Computed values

Calculations on Al4AsGa2P5 in P3m1 with DFT-HSE06 yield a calculated band gap of 2.1 eV.
With DFT (LDA), we obtain for AlB2Ga2N5 in Imm2 a calculated band gap of 2.9 eV.
With DFT-HSE06, we obtain for HfMgO6Y2 in R-3 a calculated band gap of 6.3 eV.
Calculations on AgBaS2ScSe in Cmcm (under 3 GPa) with DFT-HSE06 yield a calculated band gap of 1.9 eV.
With r²SCANh, we obtain for As2BeCdRb2 in P-4m2 a calculated band gap of 1.3 eV.
Calculations on CuPdSr2 in R3m (-2% (11-20) biaxial strain) with r²SCAN+SOC yield a calculated band gap of 0.0 eV.
Calculations on Al2InP3 in I-4m2 (+2% strain applied along the [001] axis) with DFT-HSE06 yield a calculated band gap of 2.2 eV.
Calculations on AsGa2InN2 in Imm2 (-0.75% (001) biaxial strain) with DFT-HSE06 yield a calculated band gap of 0.0 eV.
Calculations on GaRuZr in Imma with r²SCAN+SOC yield a calculated band gap of 0.0 eV.
Calculations on Zr2NbC3 in I4/mmm with DFT-HSE06 yield a calculated band gap of 0.0 eV.
Calculations on ordered BaZr0.5Ti0.5O3 in Fm-3m (+0.75% strain applied along the [111] axis) with r²SCAN0+SOC yield a calculated band gap of 4.9 eV. Measurements on unstrained BaZr0.5Ti0.5O3 (alloy, Pm-3m) find a band gap of 3.3 eV (diffuse reflectance).
Calculations on Ca3Mg4Ag2La3 in Imm2 with HISS yield a calculated band gap of 0.0 eV.